DFT results

Compound; Space group; Case; Functional; Remark; Result; lab value
As2Ga3Sb; Cm; +0.8% [001] uniaxial strain; GGA-PBE; -; atomic volume 26.1 Å³ per atom; -
iron monoselenide (FeSe); P4/nmm; -; r2SCAN+rVV10; "not the ground state; doubtful"; E_form -0.04 eV per atom; formation enthalpy = -69 kJ/mol, or -0.358 eV/atom (298 K)
AlGaAs2; P4/mmm; -; r²SCAN; -; bulk modulus B 86 GPa; -
Ga5PAs4; R3m; +1% biaxial strain in the (0001) plane; r²SCAN; -; "harmonic mean of the directional hole effective masses 0.154 mₑ; elastic strain energy 2.274 meV/atom; average in-plane stress (tensile positive) 1.701 GPa"; -
Ta5As4; I4/m; on the lattice of Mo5As4; AM05; -; DOS within ~0.2 eV of EF 0.281 states/eV per atom; -
Al2BiLaO6; R32; -; LAK; doubtful: it includes the strain energy of another functional's geometry; E_form -2.96 eV per atom; -
In2Al3NP4; R3m; at 6 GPa; r²SCAN; -; atomic volume 19.1 Å³ per atom; -
tetradymite-type Sb2SeTe2; R-3m; +0.8% biaxial strain in the (0001) plane; PBE+D3(BJ); -; "cell length a 4.220 Å; c lattice constant 29.07 Å; D_calc 6.419 g/cm³; mean nearest-neighbour (NN) spacing 2.993 Å; shortest center-to-vertex distance in the Se coordination polyhedron 3.000 Å; distance from selenium to the furthest atom in its first coordination sphere 3.000 Å"; unstrained Sb2SeTe2 (tetradymite type, R-3m): a = 4.188, c = 29.937 Å
boron monophosphide (BP); P-6m2; -; LDA; doubtful: it includes the strain energy of another functional's geometry; E_form 0.02 eV per atom; BP (phase not stated): formation enthalpy = -27.6 kcal/mol (298 K, crystalline, fluorine bomb calorimetry)
Mn2CoNiGe2; P-6m2; -1% biaxial strain in the (0001) plane; GGA-PBEsol; -; "DOS within ~0.2 eV of EF 0.779 states/eV per atom; spin polarization near the Fermi level -17.40 %; maximum local spin moment 2.412 μB; elastic strain energy 3.620 meV/atom; average in-plane stress (tensile positive) -4.466 GPa"; -
FePt2; I4/mmm; -; GGA-PBE; -; "DOS within ~0.2 eV of EF 0.665 states/eV per atom; Fermi-surface average of vF 5.473 10⁵ m/s; spin polarization near the Fermi level -30.81 %; maximum local spin moment 2.982 μB"; -
SrAl2PbO6; P4/mmm; -; GGA-PBEsol; -; atomic volume 10.7 Å³ per atom; -
CdHg3MgS5; Imm2; -; GGA-PBEsol; -; "D_calc 6.061 g/cm³; mean nearest-neighbour (NN) spacing 2.509 Å; cell length a 4.135 Å; b lattice parameter 4.135 Å; c lattice constant 28.80 Å; mean distance d_avg of the 4 nearest atoms from the S site 2.520 Å"; -
LiInO2; I41/amd; -; GGA-PBEsol; -; "cell length a 4.339 Å; c lattice constant 9.269 Å; D_calc 5.852 g/cm³; mean nearest-neighbour (NN) spacing 2.174 Å"; a = 4.312, c = 9.342 Å (single crystal, diffraction)
CoTa; Pm-3m; -; GGA-PBE; "not the ground state; doubtful"; DOS within ~0.2 eV of EF 0.713 states/eV per atom; -
rhombohedral barium metatitanate; -; -4.5% uniaxial deformation along [0001], cell otherwise fixed; PBE0; -; calculated bandgap energy 4.02 eV; BaTiO3 (P4mm): band gap = 3.3 eV (n-type)
Se4VZr; -; two-dimensional structure, biaxially strained in plane by +1.2%; revPBE; -; "DOS within ~0.2 eV of EF 0.597 states/eV per atom; spin polarization near the Fermi level 84.47 %; maximum local spin moment 1.517 μB; elastic strain energy 2.788 meV/atom; average in-plane stress (tensile positive) 0.824 N/m"; -
L12 InPt3; Pm-3m; -; GGA-PBEsol; -; "DOS within ~0.2 eV of EF 0.751 states/eV per atom; Fermi-surface average of vF 3.918 10⁵ m/s"; -
GaSb; Immm; -; r²SCAN; doubtful: it includes the strain energy of another functional's geometry; E − EWZ 303.5 meV/atom; -
AlBiInP; R3m; -; GGA-PBEsol; -; "cell length a 4.322 Å; c lattice constant 21.09 Å; D_calc 5.575 g/cm³; mean nearest-neighbour (NN) spacing 2.506 Å; shortest center-to-vertex distance in the P coordination polyhedron 2.360 Å; distance from phosphorus to the furthest atom in its first coordination sphere 2.613 Å"; -
Mn2ZnHgSb4; P-3m1; -; MACE-MPA-0 (machine-learned potential); "not the ground state; without LO-TO splitting"; highest optical phonon frequency at Γ 154 cm^-1; -
HfSe4Zr; -; two-dimensional structure; GGA-PBEsol; -; calculated bandgap energy 0.33 eV; -
Ga2TeSe; P3m1; +0.8% biaxial strain in the (0001) plane; MACE-MPA-0+D3(BJ) (machine-learned potential); without LO-TO splitting; highest optical phonon frequency at Γ 268 cm^-1; -
Fe4HfTa; P6_3mc; -; GGA-PBEsol; doubtful: it includes the strain energy of another functional's geometry; E_form -0.27 eV per atom; -
L10 NiFe; P4/mmm; -; PET-OMat-S (machine-learned potential); -; atomic volume 11.2 Å³ per atom; volume = 11.49 Å³/atom (diffraction)
Ca2RuO4; Cmce; +1% biaxial strain in the (001) plane; PET-OMat-S (machine-learned potential); -; atomic volume 12.8 Å³ per atom; unstrained Ca2RuO4 (Pbca): volume = 12.69 Å³/atom (diffraction)
LaNb2O8Sc; I-4; -3% [001] uniaxial strain; GGA-PBEsol; -; "harmonic mean of the directional hole effective masses 1.666 mₑ; elastic strain energy 5.740 meV/atom; uniaxial stress (+ tensile, − compressive) -4.867 GPa"; -
In4S2SeTe; P3m1; -; PBE+D3(BJ); -; atomic volume 29.0 Å³ per atom; -
AuTlSe2; I-4m2; on the lattice of AgTlSe2; r2SCAN+D4; -; "DOS within ~0.2 eV of EF 0.617 states/eV per atom; Fermi-surface average of vF 4.700 10⁵ m/s"; -
Ba2O6PbSn; Fm-3m; -; MACE-MPA-0 (machine-learned potential); without LO-TO splitting; highest optical phonon frequency at Γ 671 cm^-1; -
AgAlCoCu; I-4m2; (001) plane strained biaxially by -1%; PET-OMat-S (machine-learned potential); -; atomic volume 13.5 Å³ per atom; -
CoFe3Ni8; P2/m; -; GGA-PBE; -; lowest zone-centre optic mode frequency (negative when imaginary) 113.7 cm^-1; -